Compound, Symmetry, System, Functional, Remark, Result, expt.
MgMo₄Ir₅, #123, -, SevenNet-l3i5 (machine-learned potential), -, volume 15.3 Å³/atom, -
InAlS₃, #161, -, DFT (PBEsol), -, computed band gap 1.59 eV, -
Zr2VSe6, -, sheet, r2SCAN meta-GGA, -, work function 5.87 eV, -
Zr₆Ru₅Pd (001), #71, 20.7 Å film, HSE06 hybrid DFT, -, work function 4.14 eV, -
Ir₆CoGa₅, #71, -, DFT (PBEsol), -, formation energy -0.30 eV/atom, -
BaGeAs, -, "slab model of the (11-20) surface, about 9 Å thick, with Sb for the outermost As", LDA+SOC, -, density of states within about 0.2 eV of the Fermi level 0.383 states/eV per atom, -
MgZnSe2, Pmc21, "(010) surface, 14.2 Å film", HSE06 hybrid DFT, -, electron affinity 3.41 eV, -
ScOBr, #59, "two-dimensional crystal, 2 layers", r2SCAN+D3(BJ)-ATM, -, ionization potential 7.62 eV, -
HgZn₂S₂Se (11-20), #156, 9.9 Å film, r2SCAN meta-GGA, -, ionization potential 5.98 eV, -
CaLaY₂Ru, #123, -, r2SCAN meta-GGA, -, density of states within about 0.4 eV of the Fermi level 0.983 states/eV per atom, -
ordered CrHf₀.₅Zr₀.₅N₂, #160, "substitutional W impurity at the Cr site (W_Cr) (site 1 of 2), 1 in 8", HSE06 hybrid DFT, -, net spin moment of the cell 16.11 μB; largest spin moment on one atom 2.501 μB, -
CaBi₂O₆, #162, -, DFT (PBEsol), -, volume 14.7 Å³/atom, -
VSn2, P6422, "(11-20) surface, 11.3 Å film", HSE06 hybrid DFT, -, magnetic moment 0.74 μB/atom, -
Mn₂Rh₆B (111), #225, 13.4 Å film, PET-OMat-S (machine-learned potential), -, surface energy 1.77 J/m2, -
PdTe, #166, "neutral Te vacancy defect (Vac_Te), 28-atom cell", HSE06 hybrid DFT, -, density of states within about 0.4 eV of the Fermi level 0.416 states/eV per atom, -
TaNiGa (11-20), #187, 10.3 Å film, optPBE-vdW, doubtful: it includes the strain energy of another functional's geometry, surface energy 2.08 J/m2, -
Ta₅Nb₄Pd, #123, "neutral Ta vacancy defect (Vac_Ta) (next to 8 Nb and 6 Ta), 40-atom cell", r2SCAN meta-GGA, -, mean outward shift of the defect site's first shell of neighbours -0.014 Å; largest shift of a host atom 0.170 Å, -
Mn₂Zn₅Ga, #55, "neutral Mn vacancy defect (Vac_Mn), 32-atom cell", r2SCAN+rVV10, -, density of states within about 0.4 eV of the Fermi level 0.385 states/eV per atom; spin polarisation near the Fermi level -32.85 %; net spin moment of the cell 21.86 μB; largest spin moment on one atom 3.546 μB, -
CsPbBr3, Cmcm, -, PET-MAD-S 1.6 (machine-learned potential), -, volume 38.9 Å³/atom, "CsPbBr3 (Pnma): volume 39.66 Å³/atom (293 K, diffraction)"
Au₂Ga₅ (001), #15, 9.8 Å film, PBEsol+D3(BJ), doubtful: it includes the strain energy of another functional's geometry, surface energy 1.22 J/m2, -
Heusler MgNi₂In (110), #225, 8.6 Å film, MGGAC, -, density of states within about 0.2 eV of the Fermi level 0.484 states/eV per atom, -
pyrochlore Y₂V₂O₇, -, "substitutional Ta impurity at the vanadium site (Ta_V), 1 in 8", MS0, -, spin polarisation near the Fermi level 99.88 %; net spin moment of the cell 8 μB; largest spin moment on one atom 1.310 μB, -
Cr3Si-type V₃Ge, -, "substitutional Cr impurity at the Ge site (Cr_Ge), 1 in 8", PET-OMat-S (machine-learned potential), -, substitution energy 0.98 eV, -
Co₂PtNi₂, #12, -, DFT (PBEsol), -, density of states within about 0.2 eV of the Fermi level 1.153 states/eV per atom; spin polarisation near the Fermi level -69.75 %; shear modulus (Hill average) 106.5 GPa; Young's modulus (Hill average) 278.5 GPa; largest spin moment on one atom 1.764 μB; Poisson's ratio (Hill average) 0.307, -
Ta₂RuNiSi₂ (11-20), #160, 10.2 Å film, HSE06 hybrid DFT, doubtful: it includes the strain energy of another functional's geometry, surface energy 2.68 J/m2, -
SrAl₂Ge₂O₈, #147, "substitutional S impurity at the O site (S_O) (2-fold site), 1 in 24", DD-PBE0, -, computed widest gap near the Fermi level 5.946 eV; computed gap between filled and empty levels 5.946 eV, -
Ta3Ni4, I4/mmm, "(100) surface, 6.3 Å film", SOGGA, -, density of states within about 0.2 eV of the Fermi level 1.043 states/eV per atom, -
PtCuZn₃ (001), #15, 4.3 Å film, AM05, doubtful: it includes the strain energy of another functional's geometry, surface energy 1.55 J/m2, -
SbGaTe₃, #11, "two-dimensional crystal, 1 layer", HSE06+D3, -, electron affinity 4.36 eV, -
Ti₂MoAl, #123, "neutral Ti vacancy defect (Vac_Ti), 32-atom cell", r2SCAN+SOC, -, density of states within about 0.4 eV of the Fermi level 0.759 states/eV per atom, -
ordered Hg₀.₂₅Mg₀.₁₂₅Cd₀.₆₂₅Te, #6, -, HSEsol, -, computed band gap 1.00 eV, -
V₂RhPt, #65, "neutral vanadium antisite on the Rh site, 32-atom cell", r2SCAN meta-GGA, -, density of states within about 0.4 eV of the Fermi level 0.895 states/eV per atom, -